Sc5Sn3 (P63/mcm): theory against experiment

Lattice constant a
- calculated, r2SCAN: 8.424 Å
- calculated, PBEsol: 8.347 Å
- calculated, BLYP: 8.53 Å
- calculated, rev-vdW-DF2: 8.391 Å
- calculated, r2SCAN+D4: 8.4 Å
- calculated, RPBE: 8.533 Å
- calculated, LDA: 8.26 Å
- calculated, r2SCAN+D3: 8.379 Å
- calculated, PBE: 8.454 Å
- calculated, vdW-DF-cx: 8.36 Å
- calculated, r2SCAN+rVV10: 8.4 Å
- calculated, revPBE+D3: 8.324 Å
- calculated, r2SCAN0: 8.389 Å
- calculated, HSE06: 8.405 Å
- lab: 8.35 Å (diffraction)

Lattice constant c
- calculated, vdW-DF3-opt2: 6.035 Å
- calculated, HSE06+D3: 5.944 Å
- calculated, PBE+D3: 5.992 Å
- calculated, PBE0: 6.082 Å
- calculated, HSE06: 6.087 Å
- calculated, r2SCAN+rVV10: 6.066 Å
- calculated, PBE: 6.098 Å
- calculated, r2SCAN: 6.095 Å
- calculated, revPBE: 6.147 Å
- calculated, HSEsol: 6.025 Å
- calculated, LDA: 5.938 Å
- calculated, optB88-vdW: 6.073 Å
- calculated, LAK: 6.137 Å
- calculated, PBEsol: 6.007 Å
- lab: 6.055 Å (diffraction)

Volume
- calculated, optB88-vdW: 23.25 Å³/atom
- calculated, LDA: 21.93 Å³/atom
- calculated, revPBE: 24.1 Å³/atom
- calculated, HSE06: 23.3 Å³/atom
- calculated, BEEF-vdW: 23.64 Å³/atom
- calculated, r2SCAN+D4: 23.18 Å³/atom
- calculated, r2SCAN: 23.41 Å³/atom
- calculated, PBE0: 23.23 Å³/atom
- calculated, MACE-MPA-0 (machine-learned potential): 23.64 Å³/atom
- calculated, PET-OMATPES (a learned potential that was trained on r2SCAN), at its own relaxed structure and not DFT's: 23.49 Å³/atom
- calculated, PBE: 23.58 Å³/atom
- calculated, PBEsol: 22.66 Å³/atom
- calculated, optB86b-vdW: 22.97 Å³/atom
- calculated, BLYP: 24.46 Å³/atom
- lab: 22.85 Å³/atom (diffraction)

Melting point
- calculated, PET-MAD, by thermodynamic integration, by a universal potential: 2210 K
- calculated, PET-MAD corrected by r2SCAN, by thermodynamic integration: 2127 K
- lab: 1800 °C, or 2073 K (DTA)